First-principles data

With DFT (r2SCAN), we obtain for ILiO₂Sr₂ (space group R3̄m, no. 166) a calculated band gap of 2.78 eV.
Calculations on Al₄CCl₆O (space group R3m, no. 160) (pressure: 0.5 GPa) with rVV10 yield a calculated band gap of 2.37 eV.
Calculations on Hg2Mg5S7 (space group I-4m2) with SevenNet-0 (machine-learned potential) (remark: without LO-TO splitting) yield a highest zone-center phonon frequency of 347 cm⁻¹.
With PET-OMat-S (machine-learned potential), we obtain for Fe₂Mn₂Ni₃Pt (space group C2/m, no. 12) a formation energy of -0.08 eV per atom.
With optPBE-vdW, we obtain for Ga₈GeO₄Si₃ (space group C2, no. 5) ((100) in-plane biaxial strain of +3%) a density of states within about 0.4 eV of the Fermi level of 0.105 states/eV per atom.
With SevenNet-l3i5 (machine-learned potential), we obtain for Fe4Co4PtNi (space group Amm2) (-4.5% uniaxial strain along [001]) a volume of 11.4 Å³ per atom.
With DFT (r2SCAN), we obtain for Mn6IrCo (space group P4/mmm) a density of states within about 0.2 eV of the Fermi level of 1.288 states/eV per atom.
With HSE06+D3(BJ), we obtain for C₄H₄N₆S₂ (space group C2/c, no. 15) (pressure: 4 GPa) a calculated smallest direct gap of 4.797 eV.
With DFT-PBEsol, we obtain for AgS₂Y (space group C2/m, no. 12) (remark: doubtful) a mean electron effective mass of 0.81 electron masses.
With PET-MAD-S 1.6 (machine-learned potential), we obtain for Ba₃Cl₂Si (space group Immm, no. 71) a shear modulus (Hill average) of 13.83 GPa, a Young's modulus (Hill average) of 34.50 GPa, a Poisson's ratio (Hill average) of 0.247, a longitudinal speed of sound in a polycrystal of 3.266 km/s, a transverse speed of sound in a polycrystal of 1.893 km/s and an elastic Debye temperature of 188.3 K.
Calculations on C₂GeSnTa₂ (space group I4̄m2, no. 119) with OFR2 yield a density of states within about 0.2 eV of the Fermi level of 0.815 states/eV per atom.
With r²SCAN+rVV10, we obtain for tantalum phosphide (TaP) (space group I4₁md, no. 109) (under uniaxial strain of -1% in the [001] direction) an energy relative to the unstrained cell of 1.051 meV/atom and a uniaxial stress, positive in tension of -2.401 GPa.
Calculations on S₂TeZr (space group Pm, no. 6) ((001) in-plane biaxial strain of +3%) with r²SCAN+D3(BJ) yield a lattice constant a of 5.649 Å, a lattice constant b of 3.871 Å, a lattice constant c of 9.182 Å, a density of 4.708 g/cm³, a mean distance to the nearest neighbour of 2.480 Å and a shortest distance from S to its first shell of neighbours of 2.058 Å.
With DFT (r2SCAN), we obtain for Pb₄SrTe₅ (space group R3̄m, no. 166) a lattice constant a of 4.650 Å, a lattice constant c of 57.01 Å, a density of 7.254 g/cm³, a mean distance to the nearest neighbour of 3.283 Å, a shortest distance from Sr to its first shell of neighbours of 3.335 Å and a longest distance from Sr to its first shell of neighbours of 3.335 Å.
When unstrained CuAlS2 (chalcopyrite, I-42d) is measured, the band gap is 3.6 eV. Calculations on chalcopyrite CuAlS2 (space group I-42d) (+2% biaxial strain in the (110) plane) with hybrid DFT (HSE06) yield a calculated smallest direct gap of 3.053 eV and a median energy of the optical transitions of 7.762 eV.
Calculations on 2H-BaNiO3 (space group P63/mmc) with DFT (LDA) yield a calculated smallest direct gap of 1.224 eV.
With N12, we obtain for Au₂B₂CU (space group I4/mmm, no. 139) a formation energy of -0.02 eV per atom.
As measured, Ca3WO6 (P21/c) at ambient pressure has a volume of 12.91 Å³/atom (diffraction). Calculations on tricalcium tungstate (Ca₃WO₆) (space group P2₁/c, no. 14) (pressure: 1.5 GPa) with hybrid DFT (HSE06) yield a volume of 12.8 Å³ per atom.
Calculations on Co₂IrTi₃ (space group P3̄m1, no. 164) (under uniaxial strain of +1% in the [11̄00] direction) with DFT-PBEsol yield a density of states within about 0.4 eV of the Fermi level of 1.008 states/eV per atom, a spin polarisation near the Fermi level of 10.01 %, a largest spin moment on one atom of 1.154 μB, an energy relative to the unstrained cell of 0.722 meV/atom and a uniaxial stress, positive in tension of 1.888 GPa.
Measurements on Kr (solid, Fm-3m) find a band gap of 11.62 eV (4.2 K, exciton absorption series limit). Calculations on Kr (space group Fm-3m) with r²SCAN+D3(BJ)-ATM+SOC yield a calculated band gap of 7.82 eV.
With DFT-PBEsol, we obtain for L12 Ni₃Sn (space group Pm3̄m, no. 221) a density of states within about 0.2 eV of the Fermi level of 0.696 states/eV per atom, a mean Fermi velocity of 1.501 10⁵ m/s, a shear modulus (Hill average) of 88.59 GPa, a Young's modulus (Hill average) of 229.9 GPa, an elastic constant C11 of 275.2 GPa and an elastic constant C12 of 146.5 GPa.
With DD-r²SCANH, we obtain for molybdenum dioxide (MoO₂) (space group R3m, no. 160) a calculated band gap of 1.16 eV.
Calculations on BrClI₂N₄Zr₄ (space group Fmm2, no. 42) with HSE06+D3 yield a lattice constant a of 7.282 Å, a lattice constant b of 8.187 Å, a lattice constant c of 18.45 Å, a density of 4.772 g/cm³ and a mean distance to the nearest neighbour of 2.364 Å.
Calculations on NbFe2Pd8 (space group C2/m) with PET-OMat-S (machine-learned potential) yield a lowest optical phonon at the zone centre (negative if imaginary) of 88.73 cm⁻¹.